Calculated properties

* ordered In0.125Al0.875 (P4/mmm): PBEsol (remark: without LO-TO splitting) highest phonon wavenumber at q = 0 (without LO–TO splitting) 297 cm^-1
* elpasolite Cs2NaBiF6 (Fm-3m): PBE (remark: without LO-TO splitting) highest phonon wavenumber at q = 0 (without LO–TO splitting) 426 cm^-1
* PtS (P42/mmc), +1.5% biaxial strain in the (100) plane: GFN1-xTB (tight binding) (remark: without LO-TO splitting) highest phonon wavenumber at q = 0 (without LO–TO splitting) 363 cm^-1
* PbCdI4 (P3m1), +3.6% equibiaxial strain in (0001): r2SCAN+rVV10 (remark: without LO-TO splitting) highest phonon wavenumber at q = 0 (without LO–TO splitting) 129 cm^-1
* Zr2GeSiS2 (P-4m2), -1.6% equibiaxial strain in (001): PET-OMat-S (machine-learned potential) (remark: without LO-TO splitting) highest phonon wavenumber at q = 0 (without LO–TO splitting) 318 cm^-1
* Hg2Cd4Se3Te3 (P3m1): PET-MAD-S 1.6 (machine-learned potential) (remark: without LO-TO splitting) highest phonon wavenumber at q = 0 (without LO–TO splitting) 186 cm^-1
* ordered In0.5Ga0.5Se (P-3m1), -1.2% equibiaxial strain in (0001): PBE+D3(BJ) (remark: without LO-TO splitting) highest phonon wavenumber at q = 0 (without LO–TO splitting) 269 cm^-1
* ordered Zr0.5Ti0.5S2 (P-3m1), -1.2% equibiaxial strain in (0001): LDA (remark: without LO-TO splitting) highest phonon wavenumber at q = 0 (without LO–TO splitting) 386 cm^-1
* GeS, sheet, -0.5% biaxial strain in its plane: PET-OMat-S (machine-learned potential) (remark: without LO-TO splitting) highest phonon wavenumber at q = 0 (without LO–TO splitting) 328 cm^-1
* L12 PdCu3 (Pm-3m), +1% biaxial strain in the (001) plane: PBEsol (remark: without LO-TO splitting) highest phonon wavenumber at q = 0 (without LO–TO splitting) 249 cm^-1
* tantalum phosphide (TaP) (I4_1md), uniaxial strain ε = -3% along [100]: PET-OMAD-S (machine-learned potential) (remark: without LO-TO splitting) highest phonon wavenumber at q = 0 (without LO–TO splitting) 399 cm^-1; vs measured: unstrained TaP (I41md): highest zone-centre phonon 411 cm⁻¹ (single crystal, Raman at room temperature)
* wurtzite mercury telluride, +2.4% equibiaxial strain in (11-20): r2SCAN (remark: without LO-TO splitting) highest phonon wavenumber at q = 0 (without LO–TO splitting) 126 cm^-1; vs measured: HgTe (zinc blende, F-43m): highest zone-centre phonon 116 cm⁻¹ (film, 1.5 K, resonant Raman scattering)
* cubic perovskite lead metastannate: PBEsol (remark: without LO-TO splitting) highest phonon wavenumber at q = 0 (without LO–TO splitting) 678 cm^-1
* lithium fluoride (LiF), +1% biaxial strain parallel to (001), zero out-of-plane strain: PBE (remark: without LO-TO splitting) highest phonon wavenumber at q = 0 (without LO–TO splitting) 274 cm^-1; vs measured: unstrained LiF (Fm-3m): highest zone-centre phonon 305.2 cm⁻¹
* BaAlSn (P-6m2), same cell size and shape as BaAlGe: vdW-DF2 (remark: without LO-TO splitting) highest phonon wavenumber at q = 0 (without LO–TO splitting) 358 cm^-1
* ordered GaP0.25As0.75 (Pmm2), same cell size and shape as Al4PAs3: PBE (remark: without LO-TO splitting) highest phonon wavenumber at q = 0 (without LO–TO splitting) 337 cm^-1